First-principles data

Compound, Space group, Case, Theory, Remark, Result, expt.
In2Ga3Al3N8, Cm, +1% [001] uniaxial strain, SevenNet-0 (machine-learned potential), -, "energy relative to the unstrained cell 0.884 meV/atom; uniaxial stress, positive in tension 2.308 GPa", -
CeMg, Pm-3m, "under uniaxial strain of +2.4% in the [001] direction, other dimensions fixed", DFT-PBEsol, -, mean distance to the nearest neighbour 3.280 Å; shortest distance from Mg to its first shell of neighbours 3.280 Å; longest distance from Mg to its first shell of neighbours 3.280 Å, -
rhombohedral bismuth ferrite, R3c, (0001) plane strained biaxially by +1.2%, DFT-PBE, -, largest spin moment on one atom 3.656 μB, unstrained BiFeO3 (R3c): ordered moment = 3.75 μB (for Fe)
alpha-iron disilicide, -, -1.5% [100] uniaxial strain, PET-OMat-S (machine-learned potential), -, "energy relative to the unstrained cell 2.792 meV/atom; uniaxial stress, positive in tension -4.788 GPa", -
GaB3P4, Amm2, Ima2 ordering, PET-OMat-S (machine-learned potential), -, volume 14 Å³ per atom, -
TaWSe4, P-6m2, +0.5% biaxial strain in the (0001) plane, PBE+D3(BJ), -, "density of states within about 0.2 eV of the Fermi level 0.417 states/eV per atom; energy relative to the unstrained cell 0.586 meV/atom; mean in-plane stress, positive in tension 1.077 GPa", -
stishovite (SiO2), P42/mnm, -, DFT-PBE, doubtful: it includes the strain energy of another functional's geometry, energy of formation -2.6 eV per atom, "formation enthalpy = -874.4 kJ/mol, or -3.0207 eV/atom (stishovite, 298 K)"
MgHgZn3Se5, R3m, -, LAK, -, theoretical band gap 1.0 eV, -
lead bromide (PbBr2), -, 2D slab, DFT-PBE, -, theoretical band gap 2.8 eV, -
BaSrHfTiO6, Pmm2, -, DFT (LDA), -, mean electron mass 0.60 electron masses, -
PbAu2O4, I41/a, -, PW91, doubtful: the gap is so narrow that the bands may be inverted, mean electron mass 1.09 electron masses, -
Ba3SrTa2O9, P63/mmc, (10-10) plane strained biaxially by -2.4%, DFT-PBEsol, -, mean electron mass 1.15 electron masses, -
Cu2MnO4, Imma, -, PBE+U, -, net moment 0.5 μB per atom, -
NiIn2, P-3m1, -, PET-OMat-S (machine-learned potential), -, volume 20 Å³ per atom, -
Ca2ZrRuO6, P4/mmm, -, DFT-r2SCAN, -, energy of formation -2.7 eV per atom, -
layered perovskite strontium orthotitanate, -, -, DFT-PBEsol, without LO-TO splitting, top optical phonon 558 cm⁻¹, "highest zone-centre phonon = 578 cm⁻¹ (powder, Raman)"